As measured, unstrained MgO (Fm-3m) has a density of 3.581 g/cm³. PBEsol gives B4 MgO (+1.6% axial strain in the [0001] direction) a unit-cell edge length a of 3.286 Å, a unit cell dimension c of 5.103 Å, a mass density of 2.806 g/cm3, an avg. NN distance rNN of 1.977 Å, a shortest center-to-vertex distance in the Mg coordination polyhedron of 1.977 Å and a longest Mg bond length in the first coordination shell of 1.995 Å.
In experiments on unstrained GaP (zinc blende, F-43m), the highest zone-centre phonon is 367.3 cm⁻¹ (300 K, Raman scattering). PBEsol predicts that rhombohedral GaP (R-3m) (+1% equibiaxial strain in (11-20)) (remark: without LO-TO splitting) has a maximum zone-center phonon frequency (no LO-TO splitting) of 448 cm^-1.
PBE+SOC predicts that a sheet of SnSSe (remark: doubtful) has an E_vac − E_CBM of 5.32 eV.
In experiments on HfO2 (phase not stated), the smallest direct gap is 5.9 eV. B3LYP gives polar orthorhombic HfO2 (Pca2_1) a calculated lowest direct bandgap of 6.695 eV.
r2SCAN predicts that cubic NaBi2 (Fd-3m) has a mass density of 7.100 g/cm3, an avg. NN distance rNN of 3.507 Å, a unit-cell edge length a of 9.379 Å and a mean bond length between the Na site and its 16 nearest neighbours of 3.932 Å.
Experiment gives unstrained Ta2O5 (phase not stated) an electronic permittivity of 4.84 (from refractive index squared) and a refractive index of 2.24 (single crystal, at 514.5 nm). r2SCAN predicts that orthorhombic Ta2O5 (Cmmm) (ε_biax = +2.25% in the (001) plane, all other strains zero) has a lowest zone-centre optic mode frequency (negative when imaginary) of -90.66 cm^-1, an average ε∞ of 4.925 and a zero-frequency electronic refractive index (directional average) of 2.219.
r2SCAN predicts that hexagonal GeSnO4 (P6_3mc) has a mass density of 2.891 g/cm3, an avg. NN distance rNN of 1.751 Å, a unit-cell edge length a of 5.922 Å, a unit cell dimension c of 9.657 Å and a mean bond length between the Sn site and its 4 nearest neighbours of 1.905 Å.
MACE-MPA-0 (machine-learned potential) predicts that trigonal Ga2AlN3 (P3m1) has a Hill shear modulus of 100.5 GPa, a Young's modulus E in the Hill approximation of 249.8 GPa, an elastic stiffness constant C11 of 329.1 GPa, an elastic stiffness constant C12 of 93.37 GPa, an elastic stiffness constant C13 of 60.49 GPa and an elastic stiffness constant C33 of 369.3 GPa.
PBE gives In2GaPSb2 (Imm2) a unit-cell edge length a of 4.406 Å, a lattice constant b of 13.34 Å, a unit cell dimension c of 6.256 Å, a mass density of 5.183 g/cm3 and an avg. NN distance rNN of 2.600 Å.
revTPSS predicts that Al4HfZrC5 (R3m) has an electronic density of states near the Fermi level (within about 0.4 eV) of 0.155 states/eV per atom.
WC gives rhombohedral In4GaSb5 (R3m) (remark: doubtful) an electronic density of states near the Fermi level (within about 0.2 eV) of 0.025 states/eV per atom.
PBE+D3(BJ) predicts that NbW3Se8 (Pmm2) (+1.2% uniaxial strain along [100]) has a calculated Eg of 0.00 eV.
MACE-MPA-0 (machine-learned potential) gives CSi3 (P3m1) (+2.4% biaxial strain in the (0001) plane, other dimensions held) a strain energy per atom of 7.463 meV atom⁻¹ and an average in-plane normal stress (+ tensile, − compressive) of 3.255 GPa.
PBEsol predicts that cubic CuZr (Pm-3m) (+1.5% equibiaxial strain in (111)) has a magnetization M of 0.00 μ_B/atom.
PET-OMat-S (machine-learned potential) predicts that Pb2ZrTiO6 (P4mm) (-0.8% uniaxial strain along [100]) has a strain energy per atom of 0.407 meV atom⁻¹ and a σ (uniaxial, tension positive) of -1.121 GPa.
PBEsol predicts that trigonal Cu2GaAlO4 (P-3m1) (-1% axial strain in the [11-20] direction) (remark: without LO-TO splitting) has a maximum zone-center phonon frequency (no LO-TO splitting) of 777 cm^-1.